[r²SCAN] tetragonal MgScSi (space group I4/mmm, tetragonal): volume = 19.2 Å³ per atom
[r²SCAN+rVV10] triclinic Hg₃Na₂S₄ (space group P1̄, triclinic): volume = 24.9 Å³ per atom
[r²SCAN+D4] rhombohedral Bi₂Sb₂Te₃ (space group R3̄m, rhombohedral): volume = 33.9 Å³ per atom
[r²SCAN] half-Heusler GaLiSi: volume = 16.8 Å³ per atom [measured: volume 18.83 Å³/atom (diffraction)]
[r²SCAN] triclinic Mn₆SrO₁₂F (space group P1, triclinic): volume = 13.9 Å³ per atom
[r²SCAN] orthorhombic VNa₂KO₄ (space group Pmn2₁, orthorhombic): volume = 15.5 Å³ per atom
[r²SCAN+rVV10] Rb2Ra2V3F12 (space group P-3m1): volume = 15.1 Å³ per atom
[r²SCAN+U] monoclinic Nb₂Ni₄O₉ (space group C2/c, monoclinic): volume = 10.6 Å³ per atom [measured: Nb2Ni4O9 (Pbcn): volume 10.57 Å³/atom (diffraction)]
[r²SCAN+rVV10] tetragonal ReK₂I₂Cl₄ (space group I4/mmm, tetragonal): volume = 30.5 Å³ per atom
[r²SCAN+rVV10] CPNF2 (space group P21/m): volume = 15.4 Å³ per atom
[GGA-PBE] orthorhombic NiTa₂ (space group Fddd, orthorhombic): volume = 15.8 Å³ per atom [measured: NiTa2 (I4/mcm): volume 15.55 Å³/atom (diffraction)]
[r²SCAN] hexagonal lithium calcium borate (space group P6̄c2, hexagonal): volume = 11.4 Å³ per atom [measured: LiCaBO3 (Pbca): volume 10.30 Å³/atom (diffraction)]